DFT results

With r2SCAN meta-GGA, we obtain for Mg2WO5 in Cmcm an E_f of -2.66 eV per atom.
With r2SCAN meta-GGA, we obtain for defect chalcopyrite mercury thiogallate an E_f of -0.68 eV per atom.
Calculations on Na2BO2(OH) in Pnma with r2SCAN meta-GGA yield an E_f of -2.03 eV per atom.
Calculations on Pb3Zr2TiO9 in P3m1 with r2SCAN meta-GGA yield an E_f of -2.64 eV per atom.
With r2SCAN meta-GGA, we obtain for copper disulfide (CuS2) in Pa-3 an E_f of -0.18 eV per atom.
Calculations on Bi2InS4 in Pbam with r2SCAN meta-GGA yield an E_f of -0.41 eV per atom.
With r2SCAN meta-GGA, we obtain for La4Cu4O4Se3S in P4mm an E_f of -2.23 eV per atom.
Calculations on ZrSnO3 in R-3 with r2SCAN+rVV10 yield an E_f of -2.70 eV per atom.
Calculations on Sr2V3O8(OH) in P21/m with r2SCAN+U yield an E_f of -2.72 eV per atom.
Calculations on MnGe2Se4 in R-3m with r2SCAN+rVV10 yield an E_f of -0.43 eV per atom.
Calculations on SFMO (Sr2FeMoO6) in C2/m with r2SCAN+U yield an E_f of -2.55 eV per atom.
Calculations on PbGaO(BO3) in Pnma with r2SCAN meta-GGA yield an E_f of -2.09 eV per atom.
Calculations on ZrSnO4 in I-4m2 with r2SCAN meta-GGA yield an E_f of -2.72 eV per atom.
Calculations on phosphorus oxynitride (PON) in I212121 with r2SCAN meta-GGA yield an E_f of -1.28 eV per atom. In experiments on PON (alloy, I-42d), the formation enthalpy is -371.7 kJ/mol (298 K, high-temperature solution calorimetry in sodium molybdate melt).
With r2SCAN+rVV10, we obtain for AgInP2Se6 in P-31c an E_f of -0.32 eV per atom.
With r2SCAN meta-GGA, we obtain for kiddcreekite Cu6SnWS8 an E_f of -0.49 eV per atom.